ordered HfS1.2Se0.8 [P3m1] by vdW-DF-cx -> calculated maximum gap around the Fermi energy 0.204 eV, calculated energy of the lowest unoccupied state relative to the highest occupied state 0.204 eV [experiment: HfS1.2Se0.8 (alloy, CdI2-type layered hexagonal, P-3m1): band gap 1.66 eV (300 K, optical absorption)]
ScInN2 [P4/mmm], (110) surface, 4.5 Å film by PBE0 -> conduction band minimum below the vacuum level 3.0 eV
hcp cobalt metal(0001) surface, 7.9 Å film by MACE-MPA-0 (machine-learned potential) -> surface energy γ 2.3 J m-2 [experiment: Co (β (HCP), P63/mmc): mean surface energy 2.1 J/m²]
ordered Mg0.5Zn0.5Se [P3m1], selenium-site chlorine (next to 1 Mg and 3 Zn), 1 in 18 by DFT-PBE (remark: doubtful) -> substitution energy 0.8 eV
intermetallic Fe3Sn, (0001)-oriented film, about 8 Å thick by DFT-r2SCAN -> net spin moment 2.0 μB per atom
ordered Mg0.5Zn0.5Sc2S4 [F-43m] by DFT-PBEsol -> conduction-band effective mass 0.35 m0
IrO2 [P42/mnm], H substituting for O, 1 in 16 by SevenNet-l3i5 (machine-learned potential) -> substitution energy 3.1 eV
HgGeSb2 [R3m], antimony-site tin (next to 3 Ge and 1 Hg), 1 in 14 by DFT (LDA) -> density of states within about 0.4 eV of the Fermi energy 0.335 states/eV per atom
copper indium fluoride (CuInF4) [C2/m], indium-site germanium, 1 in 5 by DFT-PBEsol -> substitution energy 0.7 eV
SnSiO4 [Cmmm], (010) surface, 16.1 Å film by revTPSS -> conduction band minimum below the vacuum level 5.5 eV
AgAlSSe [R3m], selenium-site arsenic, under +3% of biaxial strain in the (0001) plane (on the ordered crystal's own axes), 1 in 7 by DFT-PBEsol -> substitution energy 0.8 eV
TiAl3-type NbGa3(100) surface, 9.4 Å film by DFT-PBEsol -> work function φ 4.5 eV
SbTaO4 [Pnna] by DFT (LDA) (remark: doubtful: it includes the strain energy of another functional's geometry) -> heat of formation -2.6 eV per atom
intermetallic CoCu5(001) surface [P2/m], 6.2 Å film by DFT-r2SCAN -> density of states within about 0.2 eV of the Fermi energy 0.490 states/eV per atom, spin polarization around the Fermi energy -20.23 %, maximum local spin moment 1.789 μ_B
CuAu-ordered Al0.5Ga0.5As [P-4m2], aluminum-site cadmium, 1 in 8 by r²SCAN+D3(BJ) (remark: doubtful: it includes the strain energy of another functional's geometry) -> substitution energy 1.7 eV
ordered InP0.2As0.8 [I-4m2] by PET-MAD-S 1.6 (machine-learned potential) (remark: without LO-TO splitting) -> highest Γ-point phonon frequency 302 cm⁻¹